Simulation summary

1. Ti3TaNb2GeSi2 (Cm): r2SCAN formation energy from the elements -0.7 eV per atom
2. tetragonal TaPd (P4/nmm): vdW-DF3-opt1 stiffness matrix element C13 175.1 GPa, stiffness matrix element C33 304.3 GPa, stiffness matrix element C44 117.9 GPa, Poisson's ratio ν_H in the Hill approximation 0.369
3. orthorhombic GdCoPbSi2 (Aem2), at 5 GPa: HSE06 magnetic moment 1.4 Bohr magnetons per atom
4. tetragonal Cd4MnSe4Te (I-4): PBEsol+DMFT max. long-lived d moment (PM state) 4.830 Bohr magnetons, largest unscreened (instantaneous) d-shell local moment 4.848 Bohr magnetons
5. rhombohedral Ga4BP5 (R3m): PBEsol volume per atom 18 Å3/atom
6. C10H8 (P21/c): DD-r2SCANH calculated lowest direct band-gap energy E_dir 5.293 eV; vs lab value: band gap = 5.5 eV (upper end of the quoted range of measured gaps)
7. Ca2TaPbO6 (R3): MACE-MPA-0 (machine-learned potential) K_0 107 GPa
8. tetragonal Ru3RhNiAl5 (P4mm): HSE06 formation energy from the elements -1.0 eV per atom